At the r²SCAN level, Al1 As3 In2 [I-4m2, tetragonal] shows a volume of 26.5 Å³ per atom. According to GGA-PBEsol, Ge1 Ni2 Si1 [P2<sub>1</sub>/m, monoclinic] (remark: doubtful: it includes the strain energy of another functional's geometry) has a formation energy of -0.45 eV per atom. In the lab, bulk Sb2 Se1 Te2 (alloy, R-3m) shows a band gap of 0.24 eV (300 K, infrared transmission). According to DFT-LDA, a 2D sheet of Sb2 Se1 Te2 [R3m, rhombohedral] (3L) (remark: doubtful: the gap is so narrow that the bands may be crossed or inverted) has a theoretical smallest direct gap of 0.149 eV. According to GGA-PBE, S substituting for As (SAs) (next to 2 Al and 2 Ga) in Al2 As3 Ga1 [I-4m2, tetragonal] (6.67% S-doped) has a lattice constant a of 4.059 Å, a lattice constant c of 17.20 Å, a mean distance from the doped site to its 4 nearest neighbours of 2.496 Å and a change in volume per atom of 0.017 %. According to GGA-PBEsol, the Heusler CrFe<sub>2</sub>Al (110) surface (4.0 Å thin film) (remark: doubtful) has a surface energy of 2.51 J/m². At the PBEsol+D3 level, a 2D sheet of Ge1 S1 Se1 [P3m1, trigonal] (3L) (remark: doubtful) shows a work function of 5.99 eV. According to HSE, a 2D sheet of Sb4 Se3 Te3 (remark: doubtful) has an electron affinity of 4.32 eV. According to PET-OMat-S (machine-learned potential), Ag substituting for Pd (AgPd) (next to 4 Au and 8 Pd) in Au1 Mg1 Pd6 [P4/mmm, tetragonal] (site fraction 1/24) has a substitution energy of 0.06 eV.